{"formula": "SrZn2Al2", "sg": "P4/mmm", "xc": "HSE06", "calculated bandgap [eV]": 0.00}
{"formula": "monoclinic PNO2F6", "sg": "C2/m", "xc": "HISS", "calculated bandgap [eV]": 6.89}
{"formula": "tetragonal IrTaZr2", "sg": "P42/mmc", "xc": "HSEsol", "calculated bandgap [eV]": 0.00}
{"formula": "tetragonal ordered In0.5Al0.5Sb", "sg": "P-4m2", "case": "under 1 GPa", "xc": "GGA-PBEsol", "calculated bandgap [eV]": 0.62}
{"formula": "Al3NPAs", "sg": "Imm2", "case": "at 5 GPa", "xc": "GGA-PBEsol", "calculated bandgap [eV]": 0.55}
{"formula": "LiSc2TaO6", "sg": "R3", "case": "+2.25% biaxial strain in the (0001) plane", "xc": "QSGW", "calculated bandgap [eV]": 7.47}
{"formula": "monoclinic ZnAg2GeSeTe3", "sg": "Cm", "case": "same cell size and shape as Ag2CdGeSeTe3", "xc": "AM05", "calculated bandgap [eV]": 0.00}
{"formula": "tetragonal TiHf2C3", "sg": "I4/mmm", "xc": "WC", "calculated bandgap [eV]": 0.00}
{"formula": "monoclinic ordered InSi0.25Ge0.75P", "sg": "Cm", "xc": "HSE06", "calculated bandgap [eV]": 0.92}
{"formula": "tetragonal Be3Fe", "sg": "P4/mmm", "xc": "PBEsol+SOC", "remark": "not the ground state", "calculated bandgap [eV]": 0.00}
{"formula": "orthorhombic SnZnAg2S2Se2", "sg": "Fmm2", "xc": "HSE06", "calculated bandgap [eV]": 0.92}
{"formula": "tetragonal ZnPt3Ag2", "sg": "P4/mmm", "xc": "r²SCAN", "calculated bandgap [eV]": 0.00}
{"formula": "rhombohedral Be3Ba3AsP2H3", "sg": "R3", "xc": "HSE06", "calculated bandgap [eV]": 2.11}
{"formula": "tetragonal InCu2BSe4", "sg": "I-4", "xc": "LDA", "calculated bandgap [eV]": 0.61}
{"formula": "TaSe2", "sg": "R-3m", "case": "+3% biaxial strain in the (0001) plane", "xc": "HSE06+D3(BJ)", "calculated bandgap [eV]": 0.00, "expt.": "unstrained TaSe2 (2H, P63/mmc): band gap = 0 eV (a metal, no gap)"}
{"formula": "orthorhombic Cd4BeSe3Te2", "sg": "Imm2", "xc": "BLYP", "calculated bandgap [eV]": 0.55}
{"formula": "InGa2Al2P5", "sg": "I-4m2", "xc": "M08-SO", "calculated bandgap [eV]": 3.87}
{"formula": "trigonal ReSSe", "sg": "P3m1", "xc": "HISS+SOC", "calculated bandgap [eV]": 0.00, "expt.": "ReSSe (alloy, P-1): optical gap = 1.39 eV (exciton peak in optical absorption)"}
{"formula": "CaRh3Ga2", "sg": "P6/mmm", "case": "on the lattice of LaRh3Ga2", "xc": "HSE06", "calculated bandgap [eV]": 0.00}
{"formula": "Cs2PbBr4", "sg": "C2/m", "case": "+2% biaxial strain in the (010) plane, other dimensions held", "xc": "r²SCAN", "calculated bandgap [eV]": 3.29}
{"formula": "rhombohedral InMg2N", "sg": "R-3m", "xc": "r2SCAN+SOC", "calculated bandgap [eV]": 0.00}
{"formula": "hexagonal Ga3NiPt2Y3", "sg": "P-62m", "xc": "HSE06", "calculated bandgap [eV]": 0.00}
{"formula": "rhombohedral ordered Ga0.75Al0.25P0.5As0.5", "sg": "R3m", "case": "+2% (11-20) biaxial strain", "xc": "HSE06", "calculated bandgap [eV]": 1.69}
{"formula": "tetragonal Tl2ZnSe4", "sg": "I-4", "xc": "r2SCANh", "calculated bandgap [eV]": 1.05}